First-principles data

compound, space group, system, expt., method, remark, theoretical minimum direct energy gap [eV]
Mn2CuSbSe4, "Cm, No. 8", -, -, PBEsol, -, 0.471
ordered W0.5Mo0.5O3, "Imma, No. 74", 1.5 GPa, -, PBEsol, -, 0.172
PbSi5N8, "Pm, No. 6", constrained to the GeSi5N8 lattice, -, HSE06@PBE, -, 3.092
lead zirconate titanate 50/50 (Pb2ZrTiO6), "Pmm2, No. 25", +0.5% equibiaxial strain in (100), -, r2SCAN, -, 2.682
InGaTe2, I222, -, -, PBE0, "doubtful: the step to a band edge, which was taken from another method's bands, may not hold here", 1.194
BaBrI, "F-43m, No. 216", 2 GPa, BaBrI (Pnma) at ambient pressure: optical gap 5.35 eV (exciton peak in VUV luminescence excitation spectrum), HSE06, -, 5.183
WSSe, -, "sheet, uniaxial ΔL/L0 = +1% along the in-plane direction orthogonal to a shortest lattice vector", -, PBE0@PBE, -, 2.856
ferroelectric sodium nitrite, -, -3.6% equibiaxial strain in (100), "unstrained NaNO2 (Imm2): optical gap 3.14 eV (single crystal, 298 K, approximate, optical absorption edge)", GW (G₀W₀@PBE), -, 6.824
ordered AlP0.25As0.75, "I-42m, No. 121", -, -, HSE06@PBE, -, 2.150
cinnabar-type mercuric telluride, -, -, HgTe (F-43m): band gap 0.0 eV (300 K), GW (G₀W₀@LDA), -, 0.865
α-SnO, P4/nmm, -, smallest direct gap 2.27 eV, r2SCAN, doubtful: the gap is so narrow that the bands may be crossed or inverted, 2.197
lithium strontium rhenium oxide LiSr2ReO6, "Fm-3m, No. 225", constrained to the LiBa2ReO6 lattice, -, PBE, -, 1.895
magnesium zinc oxide MgZn2O3, "P3m1, No. 156", -1.5% equibiaxial strain in (10-10), "MgZn2O3 (alloy, P63mc): band gap 3.99 eV (film, optical transmission)", HSE06@PBE, -, 2.999
Sr2H3NO6, "P-62m, No. 189", -, -, LDA, -, 3.281
FeSi-type ruthenium monosilicide, -, -0.75% equibiaxial strain in (001), unstrained RuSi (P213): band gap 0.26 eV (electrical transport), PBE0, "doubtful: the step to a band edge, which was taken from another method's bands, may not hold here", 1.564
NaKH2Te2, "Pm, No. 6", +3.6% [010] uniaxial strain, -, WC, -, 2.142
zinc-blende indium(III) phosphide, -, -, "band gap 1.34 eV (zinc blende, 300 K)", GW (G₀W₀@PBE), -, 0.948
Cu3NbSe3S, R3m, +2% biaxial strain in the (11-20) plane, -, HSE06, -, 2.845
hafnium orthosilicate (HfSiO4), "Ima2, No. 46", +1% [100] uniaxial strain, -, RPBE, -, 4.532
Bi3SbSTe5, P1, -, -, HSE06@PBE, -, 0.605
ordered In0.75Ga0.25P, "Cm, No. 8", -0.5% [001] uniaxial strain, "In0.75Ga0.25P (P63mc): band gap 1.6 eV (nanostructure, 10 K, photoluminescence assigned to band-to-band emission)", PBEsol, -, 0.618
scandium aluminum nitride Sc5AlN6, "C2/m, No. 12", -, -, PBE0+D3(BJ)-ATM, -, 2.386
2H-carborundum, "P63mc, No. 186", -0.5% [0001] uniaxial strain, "unstrained SiC (3C, F-43m): smallest direct gap 6.0 eV (298 K)", GLLB-SC, -, 5.461
cubic strontium titanium oxide, -, -, "smallest direct gap 3.75 eV (perovskite, ellipsometry)", HSEsol, -, 3.579